First-principles data

| compound | space group | system | expt. | functional | remark | result |
|---|---|---|---|---|---|---|
| LiGaH | R-3m, #166 | - | - | r2SCAN+rVV10 | - | computed direct band gap 0.644 eV |
| Sc3YAlN5 | I4mm, #107 | - | - | r2SCAN meta-GGA | - | volume per atom 11.6 Å3/atom |
| Fe2NiPb | F-43m, #216 | - | - | DFT (PBEsol) | - | formation enthalpy 0.34 eV atom⁻¹ |
| Cd5STe4 | Imm2, #44 | - | - | r2SCAN meta-GGA | - | formation enthalpy -0.60 eV atom⁻¹ |
| wurtzite CdS | P63mc | +1.5% shear strain between [0001] and [1-100] | CdS (F-43m): highest zone-centre phonon = 246 cm⁻¹ (film, 4.1 nm, 100 K, in situ resonant Raman) | Stillinger-Weber (force field) | without LO-TO splitting | maximum zone-center phonon frequency (no LO-TO splitting) 384 1/cm |
| Al2GaBAs4 | Pmm2, #25 | - | - | HSEsol | doubtful | average electron effective mass 0.22 mₑ |
| V2Ni2GeSi | P4mm, #99 | - | - | DFT (PBEsol) | - | computed E_gap 0.00 eV |
| Rb3Bi3Te2SSe3 | Cm, #8 | using the K3Bi3Te2SSe3 cell parameters | - | HSE06 hybrid DFT | - | lowest Γ-point phonon frequency excluding acoustic modes (imaginary reported as negative) 39.16 1/cm |
| K2ThBr6 | P-31m | - | - | HSE06+D3(BJ) | - | lowest Γ-point phonon frequency excluding acoustic modes (imaginary reported as negative) -28.68 1/cm |
| ScInN2 | R3m | - | - | PET-MAD-S 1.6+D3(BJ) (machine-learned potential) | - | volume per atom 14.9 Å3/atom |
| Ca4YScS6 | C2/m, #12 | using the Ca4YScSe6 cell parameters | - | MACE-MPA-0 (machine-learned potential) | without LO-TO splitting | maximum zone-center phonon frequency (no LO-TO splitting) 225 1/cm |
| Ag2CdSnSSe3 | Cm, #8 | - | - | HSE06 hybrid DFT | - | directional harmonic mean hole mass ⟨1/m_h*⟩⁻¹ 0.269 mₑ |
| Ba2ZnTe2F2 | P-4m2, #115 | shear strain of +2.25% between the [001] and [100] directions | - | DFT (PBEsol) | without LO-TO splitting | maximum zone-center phonon frequency (no LO-TO splitting) 256 1/cm |
| Mn3Co4Pb | I4/mmm, #139 | - | - | r2SCAN meta-GGA | - | computed E_gap 0.00 eV |
| NiSiS3 | C2/m, #12 | - | - | EV93 | doubtful | directional harmonic mean hole mass ⟨1/m_h*⟩⁻¹ 2.442 mₑ |
| Pt2PdSi | Fmmm, #69 | - | - | DFT (PBEsol) | - | formation enthalpy -0.57 eV atom⁻¹ |